Calculated properties

monoclinic NiGe2 (space group C2/m); DFT-r2SCAN; calculated density 7.531 g/cm3; mean nearest-neighbor separation 2.427 Å; a-axis lattice constant 8.303 Å; cell length b 3.661 Å; c 6.963 Å; β (conventional cell) 121.8 degrees
Zn2SiO4-II, uniaxial strain ε = -1% along [001]; HSE06@PBE; calculated VBM–CBM gap 4.69 eV; vs experiment: unstrained Zn2SiO4 (willemite, R-3): band gap 5.4 eV
tetragonal Sb2InSn (space group P4/mmm), under biaxial strain of -1% in the (001) plane; r²SCAN+D3(BJ) (remark: doubtful: the k-mesh, or the interpolation on it, may be too coarse); mean density of states in a window of roughly ±0.2 eV centred on E_F 0.468 states/eV per atom; mean Fermi speed 9.016 10⁵ m/s
Co2O3 (space group Ia-3), on the lattice of Mn2O3; SevenNet-0 (machine-learned potential); lowest zone-center optical phonon frequency (negative if imaginary) -112.2 cm^-1
trigonal BaBe2CdB2O6F2 (space group P-3); HSE06+BSE; binding energy of the lowest zero-momentum exciton 1.180 eV; refractive index at 589 nm including excitonic effects 1.734
rhombohedral Al5B2P2As5 (space group R3m), +3% (0001) biaxial strain, out-of-plane dimension fixed; DFT-r2SCAN; mean nearest-neighbor separation 2.314 Å; shortest P nearest-neighbour distance 2.338 Å; longest P bond length in the first coordination shell 2.394 Å
orthorhombic TiPt3 (space group Pmmn); DFT-r2SCAN; ΔH_f -0.88 eV atom⁻¹
tetragonal CoNi2Ga (space group P4/mmm), under biaxial strain of -2% in the (001) plane; LDA (VWN); magnetic moment 0.44 μ_B/atom
rhombohedral Zr3O (space group R-3c), uniaxial strain ε = +2.25% along [11-20]; r²SCAN+SOC; V/N 18.1 Å³ per atom; vs experiment: unstrained Zr3O (R-3c): volume 17.83 Å³/atom (diffraction)
cubic ScFe4Ga (space group F-43m), parallel (FM) spin order; PBEsol+SOC; mean density of states in a window of roughly ±0.2 eV centred on E_F 0.694 states/eV per atom; largest local spin magnetic moment μ_spin 1.639 μ_B; largest absolute orbital contribution to an atom's magnetic moment 0.043 μ_B
monoclinic Mo4SeTe7 (space group Pm); rev-vdW-DF2; V/N 24.8 Å³ per atom
tetragonal Ni3ZnAl2 (space group P4/mmm); DFT-r2SCAN; V/N 11.7 Å³ per atom
triclinic AgInSe2 (space group P1); DFT-HSE06 (remark: doubtful: it includes the strain energy of another functional's geometry); ΔH_f -0.49 eV atom⁻¹; vs experiment: AgInSe2 (I-42d): formation enthalpy -241.8 kJ/mol
rhombohedral NaBiSTe (space group R3m); DFT-PBEsol; C33 45.33 GPa; C44 18.78 GPa; Poisson's ratio (Voigt–Reuss–Hill average) 0.261; longitudinal wave speed c_L in a polycrystal 3.227 km s⁻¹; v_t (polycrystal) 1.835 km s⁻¹; Debye temperature Θ_D from the average sound velocity 201.0 K
tetragonal PbZn4SSe4 (space group I-4m2); DFT-PBEsol; effective mass of electrons 0.46 m_e
orthorhombic Pt5Al (space group Cmmm); EAM (force field); lowest zone-center optical phonon frequency (negative if imaginary) 85.25 cm^-1